DFT results

Compound  Symmetry  experimental value  Theory  Compression modulus [GPa]
KNaZn3O4  Cm  -  r²SCAN  88
Nb2Mn3Co  P6_3/mmc  -  r²SCAN  147
Ag6ZnAl  P-6m2  -  r²SCAN  107
ThCoSi3  I4mm  -  r²SCAN  140
kotoite-type Cd3(BO3)2  -  -  r²SCAN  128
V4SiSe4S4  F-43m  -  r²SCAN  55
Co2As2O5  P-1  -  r2SCAN+U  47
La2Mn2O3Se2  I4/mmm  -  r²SCAN  83
Ruddlesden-Popper Sr3Fe2O6  I4/mmm  -  r²SCAN  120
TiSe  Pnma  -  r2SCAN+rVV10  112
ZrFe3  P63/mmc  -  r²SCAN  148
Mn2FeCr3O8  R-3m  -  r2SCAN+U  184
Ag2CuSbS4  I-4  -  r²SCAN  61
Rh  -  bulk modulus 270.4 GPa (300 K)  r²SCAN  283
NiWO4  P2/c  bulk modulus 137 GPa (monoclinic wolframite, powder, high-pressure synchrotron XRD)  r²SCAN  175
Sc2WO6  P42/mnm  -  r²SCAN  201
SrNiN  Pnma  -  r²SCAN  75
Nd2NiO4  Cmce  -  r2SCAN+U  154
Ni7PdSi8  P-1  -  r²SCAN  178
FeRh10B3  Fm-3m  -  r²SCAN  256
Na3AlAs2  Ibam  -  r²SCAN  25
Sc2OSe2  C2/m  -  r²SCAN  67
Sc2Ni3Si4  Cmce  -  r²SCAN  158
LiFeAlH6  P63  -  GGA-PBEsol  46